First-principles data

At the r²SCAN level, HgZn5S6 (space group Pm) shows a harmonic average of the effective mass of holes over crystal directions of 0.450 mₑ.
At the GGA-PBEsol level, Ge2SbGaTe5 (space group P3m1) shows an average DOS within approximately ±0.2 eV of the Fermi level of 0.283 states/eV per atom.
According to r²SCAN, a sheet of InS (+3.2% uniaxial strain in its plane, at right angles to a shortest lattice vector) has a calculated minimum vertical band gap of 2.057 eV.
According to HSE, spinel Ni2MgO4 (ferromagnetic) has a max. atomic spin moment ms of 1.153 μB.
At the r²SCAN level, ordered ScGa0.5Al0.5O3 (space group P-6m2) (-2.25% uniaxial deformation along [1-100]) shows a calculated band gap Eg of 3.9 eV.
At the PET-OMat-S (machine-learned potential) level, GaB3Sb4 (space group Amm2) shows an average volume per atom of 21 Å3/atom.
At the DFT-LDA level, SnTiPb2O6 (space group Pmm2) (remark: doubtful: it includes the strain energy of another functional's geometry) shows an enthalpy of formation of -2.0 eV/atom.
According to GGA-PBEsol, GaBP2 (space group R3m) has an a of 3.509 Å, a lattice parameter c of 17.59 Å, a crystal density of 3.785 g/cm3 and a mean nearest-neighbor separation of 2.068 Å.
At the GGA-PBE level, ZrIn (space group Pm-3m) shows an average DOS within approximately ±0.2 eV of the Fermi level of 1.276 states/eV per atom and a Fermi-surface average of vF of 3.196 10⁵ m/s.
At the optB88-vdW level, an isolated sheet of ordered In0.5AlGa0.5Se3 (biaxial strain ε∥ = +1.2%) shows a calculated minimum vertical band gap of 0.679 eV.
At the optB88-vdW level, NaLaTi2O6 (space group I-42m) shows a calculated minimum vertical band gap of 2.112 eV.
According to SCAN, Ba2HfZrO6 (space group P4/mmm) (remark: doubtful: it includes the strain energy of another functional's geometry) has an enthalpy of formation of -3.7 eV/atom.
According to vdW-DF, Si2C3 (space group R3m) has an average DOS within approximately ±0.2 eV of the Fermi level of 0.123 states/eV per atom.
At the PBE+rVV10L level, CrMo3N4 (space group P-3m1) (-0.8% uniaxial deformation along [1-100]) shows an average DOS within approximately ±0.2 eV of the Fermi level of 0.568 states/eV per atom.
At the AM05 level, t-HfO2 (+1.2% uniaxial deformation along [001]) shows a ΔE vs. the undeformed cell of 1.438 meV atom⁻¹ and a σ_uniaxial (tensile > 0) of 3.409 GPa.
At the GGA-PBEsol level, Cu3PTe4 (space group I-42m) shows an enthalpy of formation of 0.0 eV/atom.
According to CHGNet 0.3.0+D3(BJ) (machine-learned potential), ordered Sc0.5Al0.5N (space group R-3m) has an average volume per atom of 10 Å3/atom.
At the GGA-PBEsol level, ordered Mg0.4Cd0.2Zn0.4O (space group Imm2) (remark: doubtful) shows a mean electronic dielectric constant ε∞ of 4.610 and a long-wavelength refractive index n∞ averaged over polarisation directions of 2.147.
According to GGA-PBEsol, LaSb5O12 (space group R-3m) ((0001)-plane biaxial strain: +1.2%) has a ΔE vs. the undeformed cell of 2.864 meV atom⁻¹ and a mean biaxial stress (tension positive) of 2.743 GPa.
At the GGA-PBEsol level, Cu3InO2 (space group R-3m) (pressurized to 2.5 GPa) (remark: without LO-TO splitting) shows a maximum zone-center phonon frequency (no LO-TO splitting) of 610 cm-1.
At the GGA-PBE level, ZnCu2SiO4 (space group P-3m1) shows an average DOS within approximately ±0.2 eV of the Fermi level of 0.341 states/eV per atom, a degree of spin polarisation around EF of -25.11 % and a max. atomic spin moment ms of 0.102 μB.
According to HSE06@PBE, ordered Sn0.1Si0.4Ge0.5 (space group I-4) (+0.5% uniaxial deformation along [001]) has a calculated minimum vertical band gap of 1.716 eV.
According to GGA-PBE, PbZrO3 (space group Amm2) has a calculated band gap Eg of 2.7 eV.
According to r2SCAN+rVV10, NiInSn2 (space group P-6m2) (on the lattice of AuInSn2) (remark: doubtful) has an average DOS within approximately ±0.2 eV of the Fermi level of 0.682 states/eV per atom.
At the TPSS level, rock-salt NaI (+1% (111) biaxial strain, out-of-plane dimension fixed) shows a me* of 0.28 mₑ.
According to GGA-PBEsol, Zr2NiAuIn (space group Cmmm) (+3.6% shear strain between [001] and [010]) has an average DOS within approximately ±0.2 eV of the Fermi level of 0.586 states/eV per atom, a ΔE vs. the undeformed cell of 5.476 meV atom⁻¹ and a shearing stress of 2.652 GPa.
According to DFT-LDA, ScSbSeTe2 (space group R3m) ((0001)-plane biaxial strain: -3%) has an average volume per atom of 27 Å3/atom.
According to GGA-PBE, NbTiSiGe (space group Pmm2) ((001)-plane biaxial strain: -2%) has an average DOS within approximately ±0.2 eV of the Fermi level of 0.548 states/eV per atom, a ΔE vs. the undeformed cell of 13.68 meV atom⁻¹ and a mean biaxial stress (tension positive) of -6.919 GPa.
At the GGA-PBE level, ordered Hg0.5Cd0.5Te (space group P-4m2) (using the HgZnTe2 cell parameters) shows a mean nearest-neighbor separation of 2.776 Å and a mean bond length between the Cd site and its 4 nearest neighbours of 2.772 Å.
At the GGA-PBE level, ordered PbS0.25Se0.25Te0.5 (space group Fmmm) shows an enthalpy of formation of -0.5 eV/atom.
According to MACE-MPA-0 (machine-learned potential), HfGeSi4Sb8 (space group I-4) (remark: without LO-TO splitting) has a maximum zone-center phonon frequency (no LO-TO splitting) of 306 cm-1.
According to GGA-PBE, MgO (space group Fm-3m) ((001)-plane biaxial strain: +1%) has an average volume per atom of 10 Å3/atom. In the lab, unstrained MgO (Fm-3m) shows a volume of 9.34 Å³/atom (diffraction).